DFT results

BeI4Li2 (space group Pnma, #62); r2SCAN+rVV10; modulus of rigidity (G) 11 GPa; Young's modulus (Y) 29 GPa
BeZnSn2As4 (space group I-4); AMSET without the carriers' screening of phonons (r2SCAN's bands fitted to HSE06's, with spin-orbit coupling); fraction of hole scattering due to polar phonons in the pure crystal at 900 K 87 %; AMSET p-type PF_best/PF_worst at 900 K and the optimal doping for the best axis 1.1; peak thermoelectric power factor (PF) for holes along the most favorable axis calculated with AMSET at 900 K 59.4 μW/(cm K²); p-type conductivity at p = 10¹⁹ cm⁻³ and 900 K (AMSET) 103 S/cm; μ_h (p = 10¹⁹ cm⁻³, 900 K, AMSET) 64 cm2/V·s
ordered Ge0.1875Si0.8125 (space group P1, #1), (1-22) facet; r²SCAN (remark: may be polar); surface formation energy 1.58 J/m2
BaBiSn2 (space group Cm, #8); r²SCAN; bulk modulus 29 GPa
ordered Mg0.5Cd0.5Se (space group Pna2_1, #33); r2SCAN+rVV10; computed electronic band gap 2.19 eV
SrLu2S4 (space group Pnma); G0W0 from r2SCAN (with r2SCAN's spin-orbit coupling added); computed direct QP gap (G₀W₀+SOC) 3.25 eV; computed E_g,dir − E_g (G0W0+SOC) 0.00 eV
Fe3Ga4 (space group C2/m, #12); r2SCAN+DMFT at 600 K with a fixed double counting, paramagnetic, from the conductivity under 0.5 eV; DMFT plasma energy from the partial conductivity sum rule with a cutoff of 0.5 eV 3.33 eV
zinc blende CdSe (space group F-43m, #216); r2SCAN+rVV10; bulk modulus 54 GPa [experiment: CdSe (wurtzite, P63mc): bulk modulus = 53 GPa]
Ba2GeS2Se2 (space group Ama2, #40), carriers: holes; HSE06 with spin-orbit coupling where it matters, at 300 K; density of states effective mass of holes calculated with the HSE06 hybrid functional 0.95 m_0
Co12Ho2Si7 (space group P-6, #174); r²SCAN; modulus of rigidity (G) 88 GPa; Young's modulus (Y) 226 GPa
ordered Mg0.2Zn0.8S (space group P3m1, #156); r2SCAN, at 0 K, by one route; spontaneous polarization P_s 62.5 μC cm⁻²
AgPS (space group Pnma); r2SCANh; computed min. direct gap 1.02 eV; computed E_gap with SO coupling 0.87 eV; ρ 4.56 g/cc; energy relative to competing phases 40 meV per atom
Cu6GeZn2 (space group Cmcm, #63); r2SCAN with the coupling to phonons; r2SCAN Sommerfeld coefficient 8.42 mJ/(mol K²)
1T-ZrTe2 (space group P-3m1); r2SCAN+D4; highest Drude plasma frequency along any direction 1.72 eV; resistivity–MFP product 99.7 10⁻¹⁶ Ω m²; best-axis ρλ product 74.8 10⁻¹⁶ Ω m²; worst-axis ρλ product 299.0 10⁻¹⁶ Ω m²
CNb2S MAX phase; anisotropic Eliashberg theory in PBEsol; anisotropic Eliashberg T_c 5.2 K [experiment: superconducting temperature = 5 K (C content 0.8-1)]
zinc blende AlSb; HSEsol; computed min. direct gap 2.37 eV; computed E_gap with SO coupling 1.45 eV; ρ 4.29 g/cc; energy relative to competing phases -262 meV per atom [experiment: smallest direct gap = 2.22 eV (300 K), band gap = 1.6 eV (300 K), density = 4.26 g/cm³ (300 K)]
GeSc2Te (space group R-3m, #166); r²SCAN; net magnetic moment μ 0.00 Bohr magnetons per atom
O3V2 (space group Ibca, #73); an independent-particle absorption spectrum (r2SCAN+U); theoretical maximum solar cell efficiency for a film 100 nm thick 15.4 %
Bi10Se3 (space group R-3m, #166); r2SCAN+D4; Γ_4ph/Γ_total of heat-carrying phonons at 300 K (r2SCAN, BTE) 24.6 %; Λ at κ_cum/κ_L = 0.5 (r2SCAN phonon BTE, 300 K) 12.7 nm
CaMg4Cd2 (space group P42/mnm); r²SCAN; ρ 3.51 g/cc; energy relative to competing phases 8 meV per atom; cohesive energy (E_coh) 1.73 eV/atom; density of states at the Fermi energy 0.51 per eV per atom
Nb3N2 (space group Immm); rev-vdW-DF2; net magnetic moment μ 0.00 Bohr magnetons per atom
sulvanite-type Cu3Te4V (space group P-43m, #215), temperature: 300; Boltzmann equation in PBEsol; PBEsol-BTE ⟨κ_lat⟩ at 300 K 6.09 W m-1 K-1; PBEsol Boltzmann-transport lattice thermal conductivity κ_l along the lowest-κ direction at 300 K 6.09 W m-1 K-1; ratio of κ_ph in the most conductive direction to that in the least conductive (300 K, Boltzmann equation, PBEsol) 1.00; mean relative phonon linewidth at 300 K (BTE, PBEsol) 0.89 %; coherence fraction κ_C/κ_L at 300 K (PBEsol, BTE) 0.95 %
SeSi2 (space group Cmcm, #63); HSE; computed min. direct gap 0.57 eV; computed E_gap with SO coupling 0.56 eV
FeGeSc (space group P-62m, #189), (10-10) facet; r²SCAN; surface formation energy 1.73 J/m2
PtCrSbO6 (space group P21); r2SCAN+U; net magnetic moment μ 0.00 Bohr magnetons per atom
P2S6SbTl (space group P2_1, #4); r2SCAN+rVV10; ρ 3.98 g/cc; energy relative to competing phases -21 meV per atom; cohesive energy (E_coh) 3.46 eV/atom
GaRhTa (space group P-62m, #189); GGA-PBEsol; phonon contribution to the resistivity at T = 300 K along the best-conducting axis, including spin-orbit effects 46.16 μΩ-cm; ratio of the largest to the smallest principal resistivity with spin-orbit coupling (SOC) 2.51; electrical resistivity due to phonon scattering at 77 K in the Ziman approximation, with spin-orbit interaction 12.22 μΩ-cm; phonon-limited TCR at 300 K with SOC 0.359 % per K; Drude scattering time τ at 300 K (with SOC) 6.7 fs; PBEsol plasma energy including spin-orbit coupling 3.09 eV
Ti2TlC (space group P63/mmc); r2SCAN, from the Fermi surface; average plasma frequency ω_p 3.56 eV
CaO5V3 (space group Cmcm, #63); r2SCAN+rVV10; largest site-resolved magnetic moment 1.65 μB; net magnetization 0.00 T; energy by which FM order is favored over the best competing order -129 meV per magnetic atom
BaO5Ti2 (space group C2, #5); Boltzmann equation in r2SCAN; coherence fraction κ_C/(κ_P + κ_C) at 300 K from r2SCAN BTE calculations 25.79 %; lattice thermal conductivity anisotropy ratio κ_max/κ_min at 300 K (BTE, r2SCAN) 1.33; lattice thermal conductivity along the least conductive direction at 300 K (r2SCAN) 2.32 W m-1 K-1; r2SCAN Boltzmann-equation mean phonon linewidth relative to frequency at 300 K 3.65 %; average lattice thermal conductivity at 300 K from the Boltzmann transport equation with r2SCAN 2.73 W m-1 K-1 [experiment: thermal conductivity = 0.0302 W/(cm K) (328.3 K)]
CsNa6Hg4 (space group P-6m2); r²SCAN; smallest principal plasma frequency ħω_p 1.85 eV; median-to-maximum ratio of the plasma frequencies along the three principal axes 0.64; solar absorptance of a flat surface 28 %; T_vis (daylight, 10 nm thick film) 56 %; plasmonic figure of merit −ε′/ε″ at 350 nm 0.90; reflectance at 350 nm 40 %
Ca2HfO4 (space group Pbca, #61); PBE0; heat of formation -3.32 eV/atom